Computed values

[HSE06@PBE] B1 magnesium oxide: theoretical Eg = 6.5 eV [measured: band gap = 7.8 eV (direct)]
[PBEsol] MgTi3B8 in P6/mmm: formation enthalpy = -0.8 eV atom⁻¹
[PBEsol] tetragonal hafnium dihydride: volume = 8 A^3/atom [measured: volume = 8.79 Å³/atom (diffraction)]
[r2SCAN] LaZn in Pm-3m, on the lattice of LaCd: near-Fermi-level density of states (DOS, window half-width ≈ 0.2 eV) = 1.216 states/eV per atom, average electron speed at the Fermi level = 3.238 10⁵ m/s
[PBEsol] MoAlN2 in P3m1: C13 = 168.1 GPa, C33 = 520.4 GPa, C44 = 60.02 GPa, polarization-averaged intraband plasma energy = 3.610 eV, basal-plane Drude plasma energy ħω_p = 3.573 eV, free-carrier plasma energy in the c direction = 3.683 eV
[PET-OMat-S (machine-learned potential)] Al3P2Sb in I-4m2: average lattice thermal conductivity at 300 K = 24.89 W/(m·K), 300 K lattice thermal conductivity (LTC) transverse to the c axis = 29.51 W/(m·K), mean phonon thermal conductivity κph at 300 K, excluding phonon-isotope scattering = 25.16 W/(m·K)
[GW (G0W0 from PBE)] α-gallium nitride, at 4 GPa: theoretical direct gap Eg,dir = 3.301 eV [measured: GaN (wurtzite, P63mc) at ambient pressure: band gap = 3.4 eV (optical)]
[HSE06@PBE] Na2In2Se3S in Cm: theoretical Eg = 1.9 eV [measured: NaInS0.5Se1.5 (alloy, R-3m): band gap = 2.48 eV (optical reflectance)]